First-principles data

MoTiNa₂O₆ in P4/mmm
functional: DFT (PBE)
remark: doubtful
mean density of states in a window of roughly ±0.2 eV centred on E_F: 0.082 states/eV per atom

Si₃C₅ in P4̄3m, ε_biax = -0.75% in the (001) plane
functional: DFT (PBE)
mass density: 3.265 g/cm³
mean nearest-neighbor separation: 1.739 Å
minimum distance from C to its nearest neighbors: 1.661 Å
longest center-to-vertex distance in the C coordination polyhedron: 1.870 Å
out-of-plane strain ε_⊥ for the (001) orientation: 0.426 %

SnZrS₄, sheet
functional: DFT (r2SCAN)
ionization energy: 6.93 eV

CdZnGeO4 in Pmc21
functional: DFT (PBEsol)
conduction-band effective mass: 0.17 mₑ

B₃N₂Sb in P6̄m2
functional: DFT (LDA)
atomic volume: 13.4 Å3/atom

GeSe, sheet, -0.8% biaxial strain in its plane
functional: MS2
ionization energy: 4.34 eV

Ba2PCl in R-3m, +3% uniaxial strain along [1-100]
functional: PET-OMat-S (machine-learned potential)
remark: without LO-TO splitting
maximum zone-center phonon frequency (no LO-TO splitting): 213 1/cm

Hf3Si3N8 in C2
functional: HSE06@PBE
calculated band gap: 3.06 eV

Pb₂RbPBr₂ in P6̄m2, under biaxial strain of +2% in the (0001) plane, other dimensions fixed
functional: HSE06@PBE
calculated lowest direct band-gap energy E_dir: 0.484 eV

berndtite (tin disulfide) in P3̄m1
functional: r2SCAN+D3(BJ)-ATM
remark: without LO-TO splitting
maximum zone-center phonon frequency (no LO-TO splitting): 345 1/cm
measured: highest zone-centre phonon 339 cm⁻¹ (single crystal, room-temperature far-infrared reflectivity)

Bi₂Sc₂Se₃ in R3̄m
functional: PBE+D3(BJ)
mean density of states in a window of roughly ±0.2 eV centred on E_F: 1.016 states/eV per atom

Cd₂PI in P3m1
functional: PET-OMAD-S (machine-learned potential)
atomic volume: 30.9 Å3/atom

MoWS₂Te₂, sheet, +1% in-plane biaxial strain
functional: PET-OMAD-S (machine-learned potential)
energy relative to the unstrained structure: 2.312 meV atom⁻¹
average in-plane stress (tensile positive): 1.159 N/m

SnMn₃BaO₉ in P6̄c2
functional: PBE+U
highest spin moment of any atom: 3.160 μ_B

AlSc₂N₃ in P3̄m1
functional: GW (G₀W₀@LDA)
calculated band gap: 1.42 eV

Ga3AlN2P2 in Cmm2
functional: HSE06+D3(BJ)
remark: doubtful: the step to a band edge, which was taken from another method's bands, may not hold here
calculated lowest direct band-gap energy E_dir: 0.428 eV

RbH2PO4 in I-42d
functional: DFT (PBE)
ΔE_f: -1.82 eV per atom
measured: formation enthalpy -1569.7 kJ/mol (298 K)

MnTe in P63/mmc, +3.6% biaxial strain in the (0001) plane
functional: DFT (PBEsol)
calculated band gap: 0.00 eV
measured: unstrained MnTe (hexagonal, P63/mmc): optical gap 1.35 eV (80 K, optical absorption)

Bi₆YNa in P4/mmm, ε_biax = -2% in the (001) plane
functional: DFT (PBEsol)
remark: doubtful
energy relative to the unstrained structure: 3.330 meV atom⁻¹

Cu₃TeS₃Cl in R3m, ε_biax = -2.4% in the (101̄0) plane
functional: DFT (PBE)
c lattice constant: 10.09 Å
mass density: 4.652 g/cm³
mean nearest-neighbor separation: 2.312 Å
longest center-to-vertex distance in the Cl coordination polyhedron: 2.477 Å
out-of-plane strain ε_⊥ for the (101̄0) orientation: 2.179 %
measured: unstrained Cu3TeS3Cl (R3m): a = 7.35, c = 10.387 Å (diffraction)

ordered In₀.₇₅Ga₀.₂₅S in P3m1, in the In₃GaSe₄ lattice
functional: PET-OMat-S+D3(BJ) (machine-learned potential)
C44: 5.90 GPa
ν_VRH: 0.096

WMoN2 in Pmm2
functional: WC
mean density of states in a window of roughly ±0.2 eV centred on E_F: 0.503 states/eV per atom
mean Fermi speed: 5.693 10⁵ m/s

PtNi in R3̄m, [0001] axis strained by +2.4%, remaining dimensions unchanged
functional: MEAM (force field)
energy relative to the unstrained structure: 7.089 meV atom⁻¹
tension-positive uniaxial stress: 6.943 GPa

TiMoN2 in P3m1, +2.4% biaxial strain in the (0001) plane, other dimensions held
functional: DFT (PBE)
mean nearest-neighbor separation: 2.181 Å
minimum distance from Mo to its nearest neighbors: 2.212 Å
longest center-to-vertex distance in the Mo coordination polyhedron: 2.238 Å

Sn2SSe in P4/nmm
functional: DFT (PBEsol)
ΔE_f: -0.44 eV per atom

simple cubic tin, initial space group R3̄m
functional: WC
mean density of states in a window of roughly ±0.4 eV centred on E_F: 0.583 states/eV per atom

ordered Ta₀.₂₅Nb₀.₇₅P in C2
functional: DFT (r2SCAN)
remark: doubtful: it includes the strain energy of another functional's geometry
ΔE_f: -1.05 eV per atom

In₃Ag₁₂Au in Pmmm
functional: DFT (r2SCAN)
ΔE_f: -0.05 eV per atom

VWSi₂ in Pmm2, ε_biax = +1.2% in the (010) plane
functional: PW91
calculated band gap: 0.00 eV

AlGaIn₂O₆ in P6̄m2, ε_biax = +1% in the (0001) plane
functional: GW (G₀W₀@PBE)
calculated lowest direct band-gap energy E_dir: 3.615 eV

GaInCu₂O₄ in P3̄m1
functional: PBE+D3
conduction-band effective mass: 0.45 mₑ

SnCu₂Ag in Amm2
functional: DFT (PBEsol)
ΔE_f: 0.03 eV per atom